DFT results

RhPtSb (Pnma, No. 62) by r²SCAN → net magnetic moment 0.0 μB/atom
LaTaO4 (Cmc21, No. 36) by r²SCAN → volume 14 Å³/atom; vs observed: volume = 13.72 Å³/atom (diffraction)